DFT results

[LDA] CaBiSbO4 [Cm], 1 + 1 superlattice: mean atomic volume = 16 A^3/atom
[r2SCAN] CoOs3Sc2 [R-3m, rhombohedral]: mean density of states in a window of roughly ±0.4 eV centred on E_F = 0.706 states/eV per atom, spin polarisation of the electronic states near the Fermi level = -23.08 %, maximum local spin moment = 1.423 Bohr magnetons
[PBEsol] NiMn3 [P-6m2, hexagonal]: mean density of states in a window of roughly ±0.4 eV centred on E_F = 1.428 states/eV per atom
[PBEsol+DMFT] TlZn2Nb [P4/mmm, tetragonal]: highest long-lived on-site d-electron moment in the paramagnetic (PM) phase = 0.104 Bohr magnetons, instantaneous d-shell moment (maximum over sites) = 1.761 Bohr magnetons, mass enhancement factor = 1.111
[SevenNet-l3i5 (machine-learned potential)] B2 RuV [Pm-3m, cubic]: mean atomic volume = 14 A^3/atom; vs observed: volume 13.37 Å³/atom (diffraction)
[SevenNet-l3i5 (machine-learned potential)] LiNbO3-type magnesium titanium trioxide: Hill shear modulus = 65.15 GPa, E_VRH = 171.3 GPa, elastic stiffness coefficient c11 = 283.6 GPa, elastic stiffness coefficient c12 = 124.1 GPa, elastic stiffness coefficient c13 = 86.61 GPa, elastic stiffness coefficient c33 = 238.0 GPa
[PBEsol] PtPdCoFe3 [P2/m, monoclinic], periodic 1/1 multilayer: calculated density = 11.66 g/cm^3, nearest-neighbor distance averaged over all atoms = 2.464 Å, lattice parameter along the a axis = 4.377 Å, cell parameter along the b axis = 5.410 Å, c = 6.397 Å, angle β between the conventional lattice vectors a and c = 97.01 °
[vdW-DF3-opt1] ZnPbSeTe, freestanding sheet, double layer, 180° relative rotation, Se facing a hollow of the other layer (remark: doubtful): IP = 5.4 eV